Calculated properties

formula & space group & system & theory & remark & result & lab value \\
\hline
TiNi & P4/nmm & - & r2SCAN meta-GGA & - & volume per atom 13.4 A^3/atom & TiNi (P21/m): volume 13.70 Å³/atom (diffraction) \\
Ga4Al2N5Sb & Cm & - & BLYP & doubtful & density of electronic states g(E) within roughly 0.4 eV on either side of the Fermi level 0.173 states/eV per atom & - \\
Ga8P4As3Sb & P3m1 & - & SCAN & - & calculated VBM–CBM gap 0.00 eV & - \\
GeH4 & P212121 & - & RS-DDH & - & lowest photon energy hν with α ≥ 10 μm⁻¹ 9.139 eV; reflectance at 589 nm 4.573 %; refractive index at a wavelength of 589 nm 1.544; k (589 nm) 0.000; refractive index at a wavelength of 193 nm 1.721; k (193 nm) 0.000 & - \\
UAsS & I4/mmm & - & SevenNet-l3i5 (machine-learned potential) & without LO-TO splitting & highest-frequency Γ mode without LO–TO splitting 264 cm-1 & - \\
Mg2YSbO6 & R3 & [0001]–[1-100] shear strain: +3.6% & HSE06 hybrid DFT & - & calculated VBM–CBM gap 5.33 eV & - \\
Pb3ZnSTe3 & R3m & - & r2SCAN meta-GGA & - & CBM effective mass 0.48 mₑ & - \\
MgP2 & Cmce & - & SevenNet-l3i5 (machine-learned potential) & - & bulk elastic modulus 60 GPa & - \\
Rh3Al & Pmmn & on the lattice of Cu3Al & OFR2 & - & density of electronic states g(E) within roughly 0.2 eV on either side of the Fermi level 0.761 states/eV per atom & - \\
Sc2CI2 & P-3m1 & - & RPA@r2SCAN & - & heat of formation -1.20 eV atom⁻¹ & - \\
Mg3SSeTe & Imm2 & - & MACE-MPA-0 (machine-learned potential) & - & shear modulus (VRH average) 17.21 GPa; polycrystalline Young's modulus (Hill) 45.97 GPa; polycrystalline Poisson's ratio ν (Hill average) 0.336; polycrystalline longitudinal elastic wave velocity v_l 4.757 km s⁻¹; isotropic aggregate V_S 2.366 km s⁻¹; Debye temperature (elastic) 260.2 K & - \\
SrAg2S2 & I41/amd & - & r2SCAN meta-GGA & - & hole effective mass (harmonic mean over directions) 0.509 mₑ & - \\
CrPtF6 & P-1 & FM & DFT (PBEsol) & - & volume per atom 12.3 A^3/atom & - \\
ZrGeO4 & I-4m2 & - & DFT (PBEsol) & doubtful & hole effective mass (harmonic mean over directions) 5.332 mₑ & - \\
orthorhombic CdP2 & - & P = 4 GPa & r2SCAN meta-GGA & - & calculated VBM–CBM gap 1.62 eV & CdP2 (phase not stated) at ambient pressure: band gap 2.02 eV \\
Cs2BaZn2Te4 & C2/m & - & SevenNet-0+D3(BJ) (machine-learned potential) & without LO-TO splitting & highest-frequency Γ mode without LO–TO splitting 164 cm-1 & - \\
BeCdHgSe3 & P3m1 & - & DFT-LDA & - & volume per atom 23.7 A^3/atom & - \\
SnSe & P21/m & -2% axial strain in the [100] direction & HSE06 hybrid DFT & - & calculated lowest direct bandgap 0.865 eV; hole effective mass (harmonic mean over directions) 0.127 mₑ & unstrained SnSe (Pnma): hole mass 0.35 m_e (photoemission); unstrained SnSe (orthorhombic layered, Pnma): smallest direct gap 1.06 eV (single crystal, 300 K, spectroscopic ellipsometry) \\
open-framework Si (Si24) & Cmcm & - & B3PW91 & - & calculated VBM–CBM gap 1.52 eV & band gap 1.3 eV (open-framework Si24, quasidirect) \\
Hf2S2SeTe & Cm & Cm order with 50% unlike pairs & rVV10 & doubtful: a label or description may not fit the structure that was computed & total energy minus that of the Pm configuration in which 60% of pairs are unlike -7.928 meV atom⁻¹ & - \\
TaW4Cr4 & I4/mmm & +2% biaxial strain parallel to (001) & MACE-MPA-0 (machine-learned potential) & - & volume per atom 14.7 A^3/atom & - \\
Ba2YZrO6 & C2/m & +1.5% biaxial strain parallel to (010) & DFT (PBEsol) & - & calculated VBM–CBM gap 0.00 eV & - \\
C10H8ClNO2S & P-1 & - & rVV10 & - & bulk elastic modulus 12 GPa & - \\
Ru2AgCu5 & P3m1 & - & DFT-LDA & - & density of electronic states g(E) within roughly 0.2 eV on either side of the Fermi level 0.785 states/eV per atom & - \\
VCrPt6 & P4/mmm & +1.5% biaxial strain parallel to (001) & r2SCAN meta-GGA & - & lattice parameter a 5.584 angstrom; cell parameter along the c axis 3.840 angstrom; ρ_calc 17.66 g/cc; average nearest-neighbor distance ⟨d_NN⟩ 2.744 angstrom; minimum first-shell coordination distance d_min of Cr 2.775 angstrom; maximum distance from Cr to its first-shell neighbors 2.792 angstrom & - \\
Heusler VNi2Al & - & - & DFT (PBEsol) & - & c44 120.4 GPa; polycrystalline Poisson's ratio ν (Hill average) 0.361 & - \\
Cs5CoSeO2 & P4/mmm & - & PBE0-1/3 & - & maximum local spin moment 1.958 μ_B & - \\
Nb8Mn & I4/mmm & - & DFT (PBEsol) & without LO-TO splitting & highest-frequency Γ mode without LO–TO splitting 229 cm-1 & - \\
Zn3TlFeO6 & R3m & - & DFT (PBEsol) & - & volume per atom 12.0 A^3/atom & - \\
FeCo4Pt6Zn & Pmm2 & - & DFT (PBEsol) & - & magnetic moment per atom 1.03 μ_B/atom & - \\
Re2S2SeTe & - & sheet, on the lattice of W2S2SeTe & r2SCAN meta-GGA & - & average nearest-neighbor distance ⟨d_NN⟩ 2.455 angstrom; out-of-plane distance between the outermost atoms 3.366 angstrom; ⟨d_NN⟩ (Re site, 6-fold coordination) 2.521 angstrom & - \\
CrFeH & Pmma & - & rVV10 & - & frequency of the lowest Γ-point optical mode (negative values denote imaginary frequencies) 171.9 cm-1 & - \\